C6H6Cl2CuN4 (P-1): theory against experiment

Volume. Calculations give 11.72 Å³/atom with r2SCAN+rVV10. Measurements give 12.25 Å³/atom (173 K, diffraction).